First-principles data

At the LDA level, monoclinic F5 Se2 Si1 in No. 12 (+2.25% shear deformation between [100] and [010]) shows a DOS within ~0.2 eV of EF of 0.126 states/eV per atom. According to HSE, K2BaTa2O7 in I4/mmm (at 8 GPa) has a min. optical phonon freq. at Γ (imag. as negative) of 75.62 cm-1. At the LDA level, orthorhombic Fe4 Ge1 Si3 Y2 in No. 38 ((001)-plane biaxial strain: +2.4%) shows a DOS within ~0.2 eV of EF of 0.739 states/eV per atom. At the r²SCAN level, trigonal Al2 Ga3 In1 N6 in No. 156 (remark: without LO-TO splitting) shows a highest-frequency Γ mode without LO–TO splitting of 810 cm-1. According to Hartree-Fock, rhombohedral Mg1 S6 Se1 Zn6 in No. 160 has a V/N of 22.5 A^3/atom. At the SevenNet-l3i5+D3(BJ) (machine-learned potential) level, trigonal F6 Mg1 Zn2 in No. 162 (at a pressure of 4 GPa) shows a V/N of 11.0 A^3/atom. According to HSE, hexagonal Ga1 Zr2 in No. 194 has a calculated bandgap of 0.00 eV. When Ga1 Zr2 (C16, I4/mcm) is measured, the band gap is 0 eV (a metal, no gap). At the LMBJ level, rhombohedral Bi1 O12 Sc6 Y1 in No. 148 (remark: doubtful) shows a conduction-band effective mass of 4.76 m_e. At the WC level, tetragonal Li1 Mg2 N1 S1 in No. 123 shows a heat of formation of -1.04 eV atom⁻¹. At the optB88-vdW level, Al6ZrSn in Amm2 (remark: doubtful) shows a DOS within ~0.2 eV of EF of 0.405 states/eV per atom. At the HSE level, cubic Au2 Ga1 Zr1 in No. 225 (remark: doubtful) shows an average Fermi velocity of 8.646 10⁵ m/s. At the PET-OMat-S (machine-learned potential) level, L10 MnPd in No. 123 (uniaxial strain ε = -1.5% along [110]) (remark: doubtful: it relaxed to a cell whose proportions differ from the given one's by over 8%) shows a V/N of 15.2 A^3/atom. Experiment gives unstrained MnPd (P4/mmm) a volume of 14.84 Å³/atom (diffraction). According to r²SCAN, monoclinic Al1 Ga1 In3 N8 Sc3 in No. 10 has a V/N of 11.3 A^3/atom. At the MACE-MPA-0 (machine-learned potential) level, tetragonal Ag5 Sc1 in No. 123 shows an incompressibility of 78 GPa. At the GGA-PBEsol level, tetragonal C1 In2 O1 in No. 122 (remark: without LO-TO splitting) shows a highest-frequency Γ mode without LO–TO splitting of 641 cm-1. According to LDA, tetragonal C2 Hf1 Zr1 in No. 123 has a heat of formation of -0.99 eV atom⁻¹.